Simulation summary

formula & space group & system & experiment & method & remark & result \\
\hline
hcp Ti & - & under biaxial strain of +1.6% in the (0001) plane & - & LDA (VWN) & - & density of states within about 0.2 eV of the Fermi energy 1.107 states/eV per atom \\
Nb₂S₅ & #65 & - & - & HSEsol & - & calculated E_g 0.00 eV \\
Ta₃Nb₂C₅ & #166 & under biaxial strain of +1% in the (0001) plane & - & DFT (PBEsol) & - & ε_⊥ (normal to the (0001) plane) -0.720 % \\
tetragonal WO₃ & #129 & under biaxial strain of -4.5% in the (110) plane & - & DFT (PBE) & without LO-TO splitting & ω_max(Γ) 1156 cm^-1 \\
tetragonal BiOCl & P4/nmm & - & volume = 18.59 Å³/atom (diffraction) & PBE+D3(BJ) & - & volume 18.6 Å³ per atom \\
Hf₃NbO₈ & #10 & - & - & DFT (r2SCAN) & - & volume 12.3 Å³ per atom \\
TaNbC₂ & #166 & under biaxial strain of +2.4% in the (0001) plane & - & MACE-MPA-0 (machine-learned potential) & - & volume 11.6 Å³ per atom \\
GeSe2 & I-42d & +3% uniaxial strain along [001] & - & DFT (PBEsol) & without LO-TO splitting & ω_max(Γ) 280 cm^-1 \\
Ba2RuTaO6 & P4/mmm & - & - & DFT (PBEsol) & - & heat of formation -2.54 eV/atom \\
In₂GaAlP₄ & #25 & - & - & DFT (PBE) & without LO-TO splitting & ω_max(Γ) 398 cm^-1 \\
Al₄N₃P & #156 & - & - & PET-MAD-S 1.6 (machine-learned potential) & doubtful: it includes the strain energy of another functional's geometry & heat of formation -0.76 eV/atom \\
MgSiNSb & #156 & - & - & hybrid DFT (HSE06) & - & calculated minimum direct energy gap 0.836 eV \\
chalcopyrite CuInSe₂ & #122 & under biaxial strain of -1.5% in the (001) plane & unstrained CuInSe2 (I-42d): volume = 24.30 Å³/atom (293 K, diffraction) & DFT (PBEsol) & - & volume 23.8 Å³ per atom \\
K₂GeF₆ & #164 & uniaxial strain ε = +0.75% along [0001] & - & DFT (r2SCAN) & - & calculated E_g 6.97 eV \\
Ga2PAs & P-4m2 & +0.5% biaxial strain in the (100) plane & - & GFN1-xTB (tight binding) & - & volume 23.4 Å³ per atom \\
InAlN₂ & #156 & - & - & SevenNet-l3i5 (machine-learned potential) & - & volume 13.3 Å³ per atom \\